According to r²SCAN, Ba2Al3NiGe4 (space group C222, #21) (remark: doubtful: it relaxed to a cell whose proportions differ from the given one's by over 8%) has an average volume per atom of 22.6 Å^3/atom.

At the HISS+SOC level, Cd4HgS3Te2 (space group R3m, #160) shows an average volume per atom of 28.7 Å^3/atom.

At the r²SCAN level, Y3ZrTi2N6 (space group C2/m) shows an average volume per atom of 12.2 Å^3/atom.

At the PET-MAD-S 1.6 (machine-learned potential) level, chalcostibite CuSbS2 (space group Pnma) (-1.5% uniaxial strain along [100]) shows an average volume per atom of 20.7 Å^3/atom. When unstrained CuSbS2 (Pnma) is measured, the volume is 20.70 Å³/atom (diffraction).

At the r²SCAN level, Ti2Ni (space group I4/mmm, #139) (-1.2% biaxial strain in the (001) plane) shows an average volume per atom of 14.3 Å^3/atom. When unstrained Ti2Ni (Fd-3m) is measured, the volume is 15.11 Å³/atom (diffraction).

At the GGA-PBEsol level, NbSi4C5 (space group Imm2, #44) shows an average volume per atom of 11.0 Å^3/atom.

According to r²SCAN, Ca2N2S (space group C2/c, #15) (+0.8% uniaxial strain along [010]) has an average volume per atom of 17.5 Å^3/atom.

According to r²SCAN, CaBiS2Cl (space group C2/m, #12) has an average volume per atom of 26.7 Å^3/atom.

According to GGA-PBEsol, ScInN2 (space group Pmmn) (-3% uniaxial strain along [001]) has an average volume per atom of 11.7 Å^3/atom.

According to rVV10, PtSeSO8 (space group Cm, #8) has an average volume per atom of 13.9 Å^3/atom.

According to r²SCAN+D3(BJ), LuScTe2BrCl (space group Pmm2, #25) has an average volume per atom of 31.0 Å^3/atom.

According to GGA-PBEsol, pyrite-type SiN2 (-1% uniaxial strain along [111]) has an average volume per atom of 7.2 Å^3/atom.